Simulation summary

tetragonal ZrCu₂Ga₂ [I4/mmm]; PBEsol; volume: 15.1 Å³ per atom
orthorhombic AlIn₃O₄ [Amm2]; HSE06; volume: 16.7 Å³ per atom
cubic MnCo₃ [Pm3̄m]; r2SCAN; lowest optical phonon at the zone centre (negative if imaginary): 204.1 cm⁻¹
cubic Ta₃Ru [Pm3̄n]; vdW-DF-cx; density of states within about 0.2 eV of the Fermi level: 0.607 states/eV per atom; energy relative to the P4/mmm structure: 16.02 meV/atom
orthorhombic Bi₂O₃ [Fdd2]; LDA; volume: 23.1 Å³ per atom [measured: Bi2O3 (P-421c): volume = 16.91 Å³/atom (diffraction)]
orthorhombic NOF [P2₁2₁2₁], at 4.5 GPa; rVV10; lattice constant a: 4.101 Å; lattice constant b: 3.426 Å; lattice constant c: 9.420 Å; density: 2.459 g/cm³; change in volume: -18.38 % [measured: NOF (solid) at ambient pressure: density = 1.719 g/cm³ (solid, below melting point)]
MgZr3 [Pm-3m]; MACE-MPA-0 (machine-learned potential); volume: 22.2 Å³ per atom
CaHfO3 [R-3]; PBEsol; energy of formation: -3.40 eV per atom [measured: CaHfO3 (Pnma): formation enthalpy = -433 kcal/mol, or -3.755 eV/atom (298 K)]
tetragonal AgCu₂Al [I4̄m2]; PET-OMat-S (machine-learned potential); lowest optical phonon at the zone centre (negative if imaginary): 87.99 cm⁻¹
trigonal HfTiSnO₆ [P312]; HSE06; density: 7.143 g/cm³; mean distance to the nearest neighbour: 1.987 Å; lattice constant a: 5.159 Å; lattice constant c: 4.449 Å; mean distance from Ti to its 6 nearest neighbours: 1.960 Å; mean distance from Hf to its 6 nearest neighbours: 2.066 Å
hexagonal Mg₃CuAl₃Ge₂ [P6̄2m]; PBEsol; lowest optical phonon at the zone centre (negative if imaginary): 114.4 cm⁻¹; resistivity from phonons at 300 K (in the basal plane): 19.23 μΩ cm; resistivity from phonons at 300 K (along c): 14.67 μΩ cm; electron-phonon coupling constant λ: 0.423; electrons' mean free path at 300 K: 9.043 nm
monoclinic Cs₂Al₂P₂S [C2/m], biaxially strained by -1% in the (001) plane; TASK; calculated smallest direct gap: 3.200 eV
tetragonal AgCuPS₄ [I4̄]; r²SCAN+rVV10; volume: 21.1 Å³ per atom
MgLa2Y [P4mm], -0.8% biaxial strain in the (001) plane; MACE-MPA-0 (machine-learned potential) (remark: without LO-TO splitting); top optical phonon: 195 cm⁻¹
trigonal Cd₃HgS₃Se [P3m1]; PBEsol (remark: without LO-TO splitting); top optical phonon: 286 cm⁻¹
rhombohedral RbLi₂SbBr₆ [R3̄]; LDA; volume: 31.3 Å³ per atom
InGaAl2Sb3As [Cm]; r2SCAN; energy of formation: -0.30 eV per atom
LaCoNiAs2 [I-4m2], -3% uniaxial strain along [001], other dimensions held; PBEsol; mean distance to the nearest neighbour: 2.489 Å; shortest distance from La to its first shell of neighbours: 3.162 Å; longest distance from La to its first shell of neighbours: 3.181 Å
monoclinic SnGe₂Br₆ [C2/m]; r²SCAN+rVV10; mean distance from the Sn site to its 6 nearest neighbours: 2.975 Å
A15 Mo₃Pt; r²SCAN+rVV10; volume: 15.4 Å³ per atom [measured: volume = 15.50 Å³/atom (diffraction)]
tetragonal CaAu₃Si [I4mm]; PBEsol; energy of formation: -0.53 eV per atom
In2BiSbS2 [Cm], -1% uniaxial strain along [010]; vdW-DF3-opt2; calculated smallest direct gap: 0.810 eV
tetragonal Sc₂GaAlN₄ [I4̄]; PBEsol; mean electron mass: 1.65 electron masses
Ga2AlBSb4 [P-42m]; LDA; shear modulus (Hill average): 38.24 GPa; Young's modulus (Hill average): 96.17 GPa; elastic constant C11: 105.2 GPa; elastic constant C12: 47.79 GPa; elastic constant C13: 47.65 GPa; elastic constant C33: 98.77 GPa
Cu2HgGeS2Se2 [Fmm2]; r2SCAN; lowest optical phonon at the zone centre (negative if imaginary): 34.07 cm⁻¹; mean lattice thermal conductivity at 300 K: 1.523 W/(m K); mean lattice thermal conductivity at 300 K with a single isotope of each element: 1.530 W/(m K)
monoclinic Li₂H₆S₃O [Cm]; SevenNet-0+D3(BJ) (machine-learned potential); highest zone-centre vibration of the computed cell: 3752 cm⁻¹
hexagonal TaAl [P6̄m2]; r2SCAN; volume: 17.0 Å³ per atom
tetragonal Cs₂ZnSiTe₄ [I4̄2m]; HSE06; energy of formation: -0.73 eV per atom
rhombohedral MgGeO₃ [R32], fixed MgSiO₃ cell; r2SCAN; lowest optical phonon at the zone centre (negative if imaginary): 256.1 cm⁻¹
tetragonal Cu₂GaGe₃ [P4̄m2]; PBEsol; energy of formation: 0.02 eV per atom
tetragonal In₂GaP₃ [I4̄m2], biaxially strained by -2.25% in the (001) plane; DD-r²SCANH; calculated band gap: 1.72 eV
monoclinic Cu₂CdGeSeTe₃ [Cm], biaxially strained by -1.5% in the (001) plane; r2SCAN; volume: 26.9 Å³ per atom